Computed values

Formula & Symmetry & Case & Theory & Volume [Å³ per atom] & measured \\
\hline
Na₂TiCrSe₄ & #10 & - & PBEsol & 20.6 & - \\
Y2C3N6 & C2/m & - & r2SCAN & 12.7 & - \\
K₂TeCl₄ & #139 & - & r2SCAN & 31.3 & - \\
Co₂GaGe & #225 & +1.5% biaxial strain in the (001) plane & r2SCAN & 12.0 & - \\
rutile SnO₂ & - & +3.6% uniaxial strain along [001] & PET-OMAD-S (machine-learned potential) & 12.3 & unstrained SnO2 (P42/mnm): volume = 11.92 Å³/atom (diffraction) \\
TiRh₂Sn & #139 & - & AM05 & 15.2 & - \\
Na₆OTe₂ & #164 & - & r2SCAN+D4 & 23.0 & - \\
Mg₂CdZnO₄ & #115 & +2% biaxial strain in the (001) plane & rMS-RPBEl & 13.4 & - \\